First-principles data

Within GGA-PBEsol, CsNa2LaCl6 in No. 146 is found to have a volume of 30.3 Å³ per atom.

Within GGA-PBEsol, 4H-SiC in P63mc (-0.5% biaxial strain in the (10-10) plane) is found to have a volume of 10.3 Å³ per atom. As measured, unstrained SiC (R3m) has a volume of 10.33 Å³/atom (diffraction).

Gd2La2O3N in No. 6 was studied in SevenNet-l3i5 (machine-learned potential), where its volume equals 16.1 Å³ per atom.

Pd in No. 225 was studied in DFT-LDA, where its volume equals 14.2 Å³ per atom. In experiments on it, the volume is 14.71 Å³/atom (diffraction).

Within DFT-LDA, MgHg2Cd2S5 in No. 44 is found to have a volume of 23.9 Å³ per atom.

Within GGA-PBEsol, ZnWO4 in No. 13 (-2.4% axial strain in the [001] direction) is found to have a volume of 10.8 Å³ per atom. When unstrained ZnWO4 (P2/c) is measured, the volume is 11.07 Å³/atom (293 K, diffraction).

Within vdW-DF-cx, Cs2LaBiS4 in P2/m is found to have a volume of 31.1 Å³ per atom.

Within SG4, Cu2SiS3 in No. 36 (-1% axial strain in the [100] direction) is found to have a volume of 16.9 Å³ per atom.